| Compound | Space group | System | Theory | Remark | Result | measured |
|---|---|---|---|---|---|---|
| BaCdAsF | P4/nmm | +2% uniaxial strain along [001] | DFT-PBEsol | - | electron effective mass 0.25 m_e | - |
| alpha-tungsten trioxide | P4/nmm | (001) plane strained biaxially by -3%, remaining dimensions unchanged | DFT-r2SCAN | doubtful | electron effective mass 0.28 m_e | unstrained WO3 (P21/c): electron mass 0.9 m_e (298 K, approximate value) |
| Ge3N4 | I-43d | - | DFT-PBEsol | - | B_0 188 GPa | Ge3N4 (Fd-3m): bulk modulus 322 GPa (laser ultrasonics) |
| SnGeO4 | Pnc2 | +3% biaxial strain in the (001) plane, other dimensions held | DFT-r2SCAN | - | average nearest-neighbor distance 1.936 Å; shortest bond length from O to its first coordination sphere 1.900 Å; distance from O to its farthest first-shell neighbor 2.116 Å | - |
| ordered Cd0.5Hg0.5Te | P3m1 | - | DFT (LDA) | - | G_Hill 14.35 GPa; Young's modulus E in the Hill approximation 38.93 GPa; C11 65.69 GPa; C12 38.45 GPa; C13 30.66 GPa; C33 77.36 GPa | - |
| CoPt4Pd3Si8 | Pm | uniaxially strained by +3.6% along [100] | PET-OMat-S (machine-learned potential) | - | mean atomic volume 14.9 Å3/atom | - |
| ordered Cd0.75Zn0.25S | Cmmm | - | DFT-PBEsol | - | ΔE_f -0.54 eV per atom | - |
| Ga3ScAl2N6 | P31m | - | PET-OMat-S (machine-learned potential) | - | mean atomic volume 11.8 Å3/atom | - |
| ordered In0.75Al0.25N | Pm | uniaxially strained by -2% along [100] | DFT-r2SCAN | - | a-axis length 5.446 Å; unit-cell parameter b 3.436 Å; cell length c 6.007 Å; volumetric mass density 6.315 g/cm³; average nearest-neighbor distance 2.016 Å; shortest bond length from In to its first coordination sphere 2.114 Å | - |
| germanium diselenide | P63/mmc | - | rev-vdW-DF2 | - | volumetric mass density 5.804 g/cm³; average nearest-neighbor distance 2.709 Å; a-axis length 3.708 Å; cell length c 11.08 Å; shortest interatomic distance involving Ge 2.709 Å | GeSe2 (amorphous): density 4.16 g/cm³ (293 K) |
| ordered Ge0.5Si0.5O2 | C2 | at 6 gigapascals | DFT-PBEsol | - | distance from Si to its farthest first-shell neighbor 1.632 Å; (V − V_0)/V_0 -17.00 % | - |
| KFeF3 | P4/mmm | - | DFT-PBEsol | - | electronic density of states near the Fermi level (within about 0.4 eV) 0.666 states/eV per atom; maximum spin magnetic moment on a single atom 3.516 μ_B | KFeF3 (perovskite, Pm-3m): ordered moment 4.4 μB (for Fe, neutron diffraction) |
| SnGeSb4Se8 | - | 2D slab | DFT-r2SCAN | - | theoretical minimum direct energy gap 0.326 eV | - |
| BaFCl | P4/nmm | +0.75% biaxial strain in the (001) plane | DFT-r2SCAN | - | theoretical minimum direct energy gap 5.989 eV | - |
| Co2OTe | P21/m | - | DFT-PBE | - | electronic density of states near the Fermi level (within about 0.2 eV) 0.980 states/eV per atom; maximum spin magnetic moment on a single atom 1.845 μ_B | - |
| ordered Sn0.5Si0.5O2 | Cmmm | (001) plane strained biaxially by +1.5%, remaining dimensions unchanged | DFT-PBEsol | - | ε_s 13.7 | - |